DFT results

| Compound | Space group | Case | Method | Remark | Highest-frequency Γ mode without LO–TO splitting [1/cm] | measured |
|---|---|---|---|---|---|---|
| trigonal PtRb2Si2 | P-3m1, trigonal | - | SevenNet-l3i5+D3(BJ) (machine-learned potential) | without LO-TO splitting | 631 | - |
| delta′-dititanium nitride | I41/amd, tetragonal | - | PBEsol | without LO-TO splitting | 653 | - |
| B2 CuY | - | - | r2SCAN | without LO-TO splitting | 145 | - |
| hexagonal HfN2Ta | P-6m2, hexagonal | - | PBEsol | without LO-TO splitting | 659 | - |
| rhombohedral cadmium zirconate (CdZrO3) | R-3, rhombohedral | - | PBEsol | without LO-TO splitting | 630 | - |
| hexagonal zinc sulfide | - | - | PBEsol | without LO-TO splitting | 337 | ZnS (F-43m): highest zone-centre phonon 277 cm⁻¹ (Raman scattering at room temperature) |
| cubic rhenium trioxide | Pm-3m, cubic | P = 5 GPa | SevenNet-0 (machine-learned potential) | without LO-TO splitting | 634 | - |
| tetragonal AgAlCuNb | P4mm, tetragonal | - | PBEsol | without LO-TO splitting | 327 | - |
| B2 ruthenium aluminide | - | - | PBEsol | without LO-TO splitting | 321 | - |
| trigonal Al2Ni | P-3m1, trigonal | - | PBEsol | without LO-TO splitting | 362 | - |
| gallium arsenide (GaAs) | - | +2.4% uniaxial deformation along [110], cell otherwise fixed | bond-order (force field) | without LO-TO splitting | 297 | unstrained GaAs (F-43m): highest zone-centre phonon 268.2 cm⁻¹ (far-infrared ellipsometry) |
| NaAuTe | P63/mmc | - | PBEsol | without LO-TO splitting | 145 | - |
| cubic antiperovskite potassium auride oxide | - | - | PBEsol | without LO-TO splitting | 241 | - |
| MgZnO2 | R3m | - | PBEsol | without LO-TO splitting | 542 | - |
| half-Heusler GeInLi | - | - | PBEsol | without LO-TO splitting | 258 | - |
| tetragonal Al2NbRu3 | P4/mmm, tetragonal | - | PET-OMAD-S (machine-learned potential) | without LO-TO splitting | 376 | - |
| hexagonal titanium diboride | - | P = 2.5 GPa | PET-OMAD-S (machine-learned potential) | without LO-TO splitting | 897 | - |
| rock salt scandium antimonide | - | - | PET-OMAD-S (machine-learned potential) | without LO-TO splitting | 214 | - |
| fluorite-type LaH2 | Fm-3m | +1% biaxial strain in the (001) plane | LDA | without LO-TO splitting | 976 | - |
| A15 SbTa3 | - | - | PBEsol | without LO-TO splitting | 219 | - |
| rock salt barium sulfide | Fm-3m, cubic | P = 0.5 GPa | LDA | without LO-TO splitting | 157 | BaS (Fm-3m) at ambient pressure: highest zone-centre phonon 150 cm⁻¹ (infrared reflection TO mode) |
| α-lithium aluminate | R-3m, rhombohedral | - | PET-OMat-S (machine-learned potential) | without LO-TO splitting | 698 | - |
| gray tin (tin) | - | biaxial ε∥ = +3%, (001) plane | PBE | without LO-TO splitting | 167 | Sn (alpha-Sn, diamond structure, Fd-3m): highest zone-centre phonon 197 cm⁻¹ (film, Raman spectroscopy) |
| tetragonal AlAs3Ga2 | I-4m2, tetragonal | constrained to the Ga2AlP3 lattice | PBEsol | without LO-TO splitting | 423 | - |
| hcp hafnium | - | [1-100]–[11-20] shear strain: +4.5% | PET-OMat-S (machine-learned potential) | without LO-TO splitting | 97 | - |
| tetragonal Ag2AlTi | P4mm, tetragonal | - | PET-OMAD-S (machine-learned potential) | without LO-TO splitting | 306 | - |
| low quartz (silica) | - | biaxial ε∥ = -2.4%, (0001) plane | PBEsol | without LO-TO splitting | 1135 | unstrained SiO2 (P3221): highest zone-centre phonon 1157 cm⁻¹ (1.5 K, infrared reflectivity fit) |
| HfAu2Ga | Fm-3m | - | PBEsol | without LO-TO splitting | 121 | - |
| tetragonal GeS2 | I-42d | - | PBEsol | without LO-TO splitting | 396 | - |
| trigonal SiTaTi | P3m1, trigonal | - | PBEsol | without LO-TO splitting | 367 | - |
| BN | F-43m | at 20 GPa | PET-OMAD-S (machine-learned potential) | without LO-TO splitting | 1093 | BN (zinc blende (cubic), F-43m) at ambient pressure: highest zone-centre phonon 1056 cm⁻¹ (Raman scattering) |
| tetragonal AgLi | I41/amd, tetragonal | constrained to the AgAl lattice | PBEsol | without LO-TO splitting | 351 | - |